Computed values

Ba2LaSc3O8 [P4mm, #99] by GGA-PBE -> net spin moment 0.00 μB/atom
magnesium thioaluminate (MgAl2S4) [Pc, #7] by r²SCAN+rVV10 -> net spin moment 0.00 μB/atom
AcRhSi [P4/nmm, #129] by r²SCAN+rVV10 -> net spin moment 0.00 μB/atom
CsLi2TlCl4 [I422, #97] by r²SCAN -> net spin moment 0.00 μB/atom
YAl(BO3)2 [R-3, #148] by GGA-PBE -> net spin moment 0.00 μB/atom
Si2O3Cl2 [P321, #150] by vdW-DF-cx -> net spin moment 0.00 μB/atom
Li2Y4As2Te3 [Imm2, #44] by GGA-PBE -> net spin moment 0.00 μB/atom
Cs2MnO3 [P21/m, #11] by r²SCAN+U -> net spin moment 0.00 μB/atom
Eu4BiSbO [I4mm] by r²SCAN+rVV10 -> net spin moment 4.00 μB/atom
cubic double perovskite NaBa2OsO6 by r²SCAN+rVV10 -> net spin moment 0.10 μB/atom; vs lab value: saturation moment per atom = 0.02 μB (magnetization)
CaNi3ZnIn [P-62m, #189] by r²SCAN -> net spin moment 0.00 μB/atom
SiPNCl6 [P1, #1] by r²SCAN+D4 -> net spin moment 0.00 μB/atom
ScZr2Sb [P42/mmc, #131] by r²SCAN -> net spin moment 0.01 μB/atom
titanium digermanide (TiGe2) [I4/mmm, #139] by r²SCAN -> net spin moment 0.00 μB/atom
Li2V3O7 [C2/m, #12] by r²SCAN+U -> net spin moment 0.00 μB/atom
bismuth sulfobromide (BiSBr) [Pnma, #62] by GGA-PBE -> net spin moment 0.00 μB/atom
HfZrBr4 [P21/m, #11] by r²SCAN+rVV10 -> net spin moment 0.00 μB/atom
Ba2OsO6 [P-3m1] by GGA-PBE -> net spin moment 0.00 μB/atom
gallium oxychloride (GaOCl) [Pca21, #29] by HSE06+D3 -> net spin moment 0.00 μB/atom
CsCrOF2 [Cmcm] by r²SCAN+rVV10 -> net spin moment 0.00 μB/atom
K3Nb5O10 [C2, #5] by r²SCAN -> net spin moment 0.00 μB/atom
VNiB2 [Pnma, #62] by r²SCAN -> net spin moment 0.00 μB/atom
Ni2AlSi3 [R3m] by r²SCAN -> net spin moment 0.00 μB/atom
NpRhGe [Pnma, #62] by GGA-PBE -> net spin moment 0.00 μB/atom
CuNbI6 [P-1, #2] by r²SCAN+rVV10 -> net spin moment 0.00 μB/atom
LiInSiTe4 [I-4, #82] by r²SCAN -> net spin moment 0.00 μB/atom
BeB5P3 [P-43m, #215] by GGA-PBE -> net spin moment 0.00 μB/atom
BaSr3Nb2Mo2O12 [P4/n, #85] by r²SCAN -> net spin moment 0.00 μB/atom
RbPbCl3 [R-3] by r²SCAN+rVV10 -> net spin moment 0.00 μB/atom
montebrasite (LiAl(PO4)(OH)) by r²SCAN -> net spin moment 0.00 μB/atom
Li2MgAl [F-43m, #216] by GGA-PBE -> net spin moment 0.00 μB/atom
Tl3Ta3O6(BO3)2 [P-62m, #189] by r²SCAN -> net spin moment 0.00 μB/atom